Computed values

As measured, SbF3 (Ama2) has a formation enthalpy of -915.5 kJ/mol (orthorhombic, 298 K). optB88-vdW gives SbF3 (Ama2) a formation energy per atom of -2.5 eV per atom.
Measurements on CaZrO3 (Pnma) find a formation enthalpy of -1776 kJ/mol (powder, 298.15 K, hydrofluoric acid solution calorimetry). revPBE predicts that cubic CaZrO3 (Pm-3m) has a formation energy per atom of -3.0 eV per atom.
Experiment gives NbC (Fm-3m) a formation enthalpy of -140.7 kJ/mol (298 K). PET-MAD (a learned potential that was trained on r²SCAN), at its own relaxed structure and not DFT's predicts that rock-salt NbC has a formation energy per atom of -0.6 eV per atom.
r²SCAN, corrected for spin-orbit coupling gives Pt2B (P6_3/mmc) a formation energy per atom of -0.2 eV per atom.
rev-vdW-DF2 predicts that EuCdGeS4 (Ama2) has a formation energy per atom of -1.0 eV per atom.
LAK gives CsBiGeS4 (P21/c) a formation energy per atom of -0.8 eV per atom.
r²SCAN0 predicts that Zn2In2S5 (R3m) has a formation energy per atom of -0.9 eV per atom.
When RhGe (Pnma) is measured, the formation enthalpy is -113.8 kJ/mol (direct synthesis calorimetry). PET-OMATPES (a learned potential that was trained on r²SCAN), at its own relaxed structure and not DFT's predicts that orthorhombic RhGe has a formation energy per atom of -0.6 eV per atom.
r2SCAN meta-GGA predicts that joegoldsteinite (MnCr2S4) has a formation energy per atom of -1.1 eV per atom.
r2SCAN meta-GGA gives SbSBr (Pnma) a formation energy per atom of -0.5 eV per atom.
r2SCAN meta-GGA predicts that BSb (F-43m) has a formation energy per atom of 0.3 eV per atom.
DFT (PBE) gives C14 ScMn2 a formation energy per atom of -0.1 eV per atom.
PBE+D3 gives YSi2 (P6/mmm) a formation energy per atom of -0.6 eV per atom.
HSE06 hybrid DFT predicts that Ba2B10O17 (P-1) (remark: it relaxed far from the starting structure) has a formation energy per atom of -2.7 eV per atom.
PBE0 predicts that EuIr2Si2 (I4/mmm) has a formation energy per atom of -1.1 eV per atom.
vdW-DF2 predicts that cubic perovskite EuTiO3 has a formation energy per atom of -3.5 eV per atom.